formula & symmetry & case & functional & remark & result & measured \\
\hline
HfTaTi$_2$Si$_4$ & Pmmm, orthorhombic & - & DFT-r2SCAN & - & density of states within about 0.2 eV of the Fermi level 0.518 states/eV per atom & - \\
Cu$_2$PBr & R3m, rhombohedral & - & DFT-PBEsol & - & density of states within about 0.2 eV of the Fermi level 0.489 states/eV per atom; mean Fermi velocity 4.646 10⁵ m/s & - \\
B1 hafnium nitride & - & - & DFT-PBE & - & density of states within about 0.2 eV of the Fermi level 0.314 states/eV per atom; mean Fermi velocity 10.59 10⁵ m/s; energy relative to the P63/mmc structure -28.44 meV/atom & - \\
FeCo$_2$ & P-6m2, hexagonal & under biaxial strain of +2.4% in the (0001) plane & WC & - & density of states within about 0.2 eV of the Fermi level 1.619 states/eV per atom; spin polarisation near the Fermi level -2.98 %; largest spin moment on one atom 2.002 μB & - \\
cubic perovskite lead metagermanate & - & - & DFT-PBEsol & doubtful & density of states within about 0.2 eV of the Fermi level 0.024 states/eV per atom & - \\
LaTi$_2$BiO$_6$ & Cm, monoclinic & - & WC & - & density of states within about 0.2 eV of the Fermi level 0.218 states/eV per atom & - \\
Zr$_3$Mo$_3$Si$_2$ & R32, rhombohedral & under biaxial strain of +2% in the (0001) plane & DFT-PBEsol & - & density of states within about 0.2 eV of the Fermi level 1.015 states/eV per atom; energy relative to the unstrained cell 10.74 meV/atom; mean in-plane stress, positive in tension 5.274 GPa & - \\
AuAlO2 & P3m1 & - & DFT (LDA) & doubtful & density of states within about 0.2 eV of the Fermi level 0.437 states/eV per atom & - \\
dhcp aluminum & - & +3% (0001) biaxial strain, out-of-plane dimension fixed & DFT-PBE & - & density of states within about 0.2 eV of the Fermi level 0.442 states/eV per atom; mean Fermi velocity 12.75 10⁵ m/s; energy relative to the unstrained cell 15.96 meV/atom; mean in-plane stress, positive in tension 4.611 GPa & - \\
VSnTe$_4$ & - & freestanding sheet & DFT-PBE & doubtful & density of states within about 0.2 eV of the Fermi level 0.461 states/eV per atom & - \\
TiGeSi & F222, orthorhombic & under biaxial strain of -0.5% in the (001) plane & DFT-PBEsol & - & density of states within about 0.2 eV of the Fermi level 0.363 states/eV per atom; energy relative to the unstrained cell 0.783 meV/atom; mean in-plane stress, positive in tension -1.484 GPa & - \\
Co$_2$PtSi$_6$ & P-3m1, trigonal & with the lattice vectors of Co$_2$NiSi$_6$ & DFT-PBE & - & density of states within about 0.2 eV of the Fermi level 0.227 states/eV per atom & - \\
delafossite PdCoO$_2$ & - & -1.5% axial strain in the [1-100] direction & DFT-PBE & doubtful & density of states within about 0.2 eV of the Fermi level 0.192 states/eV per atom & - \\
silver gallium telluride (AgGaTe$_2$) & R3m, rhombohedral & - & optB88-vdW & - & density of states within about 0.2 eV of the Fermi level 0.620 states/eV per atom; mean Fermi velocity 5.698 10⁵ m/s & - \\
Pt$_2$Cu$_3$Al$_3$ & P-6m2, hexagonal & - & PW91 & - & density of states within about 0.2 eV of the Fermi level 0.447 states/eV per atom & - \\
In$_2$SbBr & P-6m2, hexagonal & P = 1 GPa & PBE+D4 & - & density of states within about 0.2 eV of the Fermi level 0.332 states/eV per atom & - \\
Nb2MoN3 & P-6m2 & - & WC & - & density of states within about 0.2 eV of the Fermi level 0.376 states/eV per atom & - \\
Cu$_3$AsSe$_4$ & I-42m, tetragonal & +2% (001) biaxial strain, out-of-plane dimension fixed & RPBE & - & density of states within about 0.2 eV of the Fermi level 0.382 states/eV per atom & - \\
rock-salt YS & Fm-3m & at 6 GPa & DFT-r2SCAN & - & density of states within about 0.2 eV of the Fermi level 0.394 states/eV per atom; mean Fermi velocity 9.830 10⁵ m/s & - \\
V2S3Se & - & sheet, +4% biaxial strain in its plane & WC & - & density of states within about 0.2 eV of the Fermi level 0.514 states/eV per atom; spin polarisation near the Fermi level -64.56 %; largest spin moment on one atom 0.878 μB & - \\
hafnium carbide (HfC) & P6$_3$/mmc, hexagonal & - & WC & - & density of states within about 0.2 eV of the Fermi level 0.088 states/eV per atom & - \\
La$_2$Co$_2$O$_3$Se$_2$ & I4/mmm, tetragonal & FM spin arrangement & rSCAN & - & density of states within about 0.2 eV of the Fermi level 0.214 states/eV per atom; spin polarisation near the Fermi level -92.33 %; largest spin moment on one atom 2.471 μB & La2Co2O3Se2 (I4/mmm): ordered moment 3.29 μB (for Co, neutron powder diffraction) \\
TaNb$_3$C$_3$ & R3m, rhombohedral & under biaxial strain of +1.5% in the (0001) plane & DFT-PBE & - & density of states within about 0.2 eV of the Fermi level 0.377 states/eV per atom; energy relative to the unstrained cell 9.031 meV/atom; mean in-plane stress, positive in tension 7.448 GPa & - \\
TiWRuCo & P4mm, tetragonal & - & DFT-PBE & - & density of states within about 0.2 eV of the Fermi level 0.752 states/eV per atom; mean Fermi velocity 3.334 10⁵ m/s; spin polarisation near the Fermi level -11.49 %; largest spin moment on one atom 0.836 μB; Drude plasma energy (mean over directions) 4.582 eV; Drude plasma energy (in the basal plane) 4.880 eV & - \\
BaSrV$_2$O$_6$ & P-6m2, hexagonal & spin-unpolarized & DFT-r2SCAN & doubtful: the cell may not be fully relaxed & density of states within about 0.2 eV of the Fermi level 0.170 states/eV per atom & - \\
PtNi2Cu4 & R3m & - & DFT-PBE & - & density of states within about 0.2 eV of the Fermi level 0.668 states/eV per atom & - \\
copper(II) sulfide (CuS) & P4$_2$/mmc, tetragonal & +1.6% axial strain in the [100] direction & DFT-PBEsol & - & density of states within about 0.2 eV of the Fermi level 0.380 states/eV per atom; mean Fermi velocity 6.400 10⁵ m/s; energy relative to the unstrained cell 0.753 meV/atom & - \\
lithium indium oxide (LiInO$_2$) & P4/mmm, tetragonal & - & rev-vdW-DF2 & - & density of states within about 0.2 eV of the Fermi level 0.096 states/eV per atom; elastic constant C11 268.8 GPa; elastic constant C12 133.9 GPa; elastic constant C13 20.45 GPa; elastic constant C33 333.2 GPa; elastic constant C44 -10.64 GPa & - \\
yuanjiangite (AuSn) & - & P = 2 GPa & revTPSS & - & density of states within about 0.2 eV of the Fermi level 0.317 states/eV per atom; mean Fermi velocity 11.36 10⁵ m/s & - \\
LaNbS$_4$ & Cm, monoclinic & P = 2 GPa & DFT (LDA) & - & density of states within about 0.2 eV of the Fermi level 0.554 states/eV per atom & - \\
D03 Mn$_3$Ga & - & - & DFT-r2SCAN & not the ground state & density of states within about 0.2 eV of the Fermi level 0.614 states/eV per atom; mean Fermi velocity 2.323 10⁵ m/s; spin polarisation near the Fermi level 64.54 %; largest spin moment on one atom 2.875 μB & Mn3Ga (D0_22, I4/mmm): ordered moment 3.29 μB (for Mn, 2b site, total magnitude, tilted 21 deg from c-axis, neutron diffraction) \\
Fe$_3$Pt$_2$Ni$_3$ & Pmmm, orthorhombic & [100], [010] shear strain component = +3% & DFT-r2SCAN & - & density of states within about 0.2 eV of the Fermi level 0.512 states/eV per atom; spin polarisation near the Fermi level -47.30 %; largest spin moment on one atom 3.240 μB & - \\